Computed values

Calculations on HfTaNbAu (I4/mmm) with LDA yield a D(E) averaged from about 0.4 eV below to about 0.4 eV above EF of 0.866 states/eV per atom.
Calculations on ZrV2S4Se2 (P-3m1) with rVV10 yield an a of 3.507 Å, a c-axis length of 17.57 Å, a calculated density of 4.252 g/cm³, a ⟨dNN⟩ of 2.487 Å, a minimum first-shell distance around V of 2.396 Å and a distance from vanadium to the furthest atom in its first coordination sphere of 2.575 Å.
With PET-OMAD-S+D3(BJ) (machine-learned potential), we obtain for SrLiN (I4mm) (remark: without LO-TO splitting) a highest Γ-point phonon frequency of 579 1/cm.
Calculations on TiPdGe (P-62m) with LDA yield an average volume per atom of 15 Å³/atom. When it is measured, the volume is 15.52 Å³/atom (293 K, diffraction).
Calculations on Si3CSn2 (Imm2) (+1.5% biaxial strain in the (100) plane) with PBEsol yield a D(E) averaged from about 0.2 eV below to about 0.2 eV above EF of 0.222 states/eV per atom, a strain energy Es of 2.761 meV/atom and an average in-plane stress (tensile positive) of 1.699 GPa.
With PET-MAD-S 1.6 (machine-learned potential), we obtain for CuZnAs (P63mc) (+2.4% (11-20) biaxial strain) an average volume per atom of 18 Å³/atom.
With vdW-DF3-opt2, we obtain for Ba3SnTi2O9 (P-3m1) a harmonic average of the effective mass of holes over crystal directions of 1.130 mₑ.
With PET-OMat-S (machine-learned potential), we obtain for V4AuC2P (P-6m2) a lowest Γ-point phonon frequency excluding acoustic modes (imaginary reported as negative) of 72.66 1/cm.
Calculations on MgNbVO2F8 (Cm) (+3.6% axial strain along [100] at fixed cross-section) with r2SCAN+D3(BJ) (remark: without LO-TO splitting) yield a highest Γ-point phonon frequency of 1121 1/cm.
Calculations on K3F2Br (Immm) with DSH yield a theoretical Eg of 8.6 eV.
With PBEsol, we obtain for KAsF6 (R-3) a lowest Γ-point phonon frequency excluding acoustic modes (imaginary reported as negative) of 21.00 1/cm, a mean electronic dielectric constant ε∞ of 1.994, a direction-averaged n(0) of 1.412 and a Δn (ne − no) of 0.015.
With r²SCAN, we obtain for Sc3TiCu4 (P4/mmm) a total magnetic moment per atom of 0.1 μ_B/atom.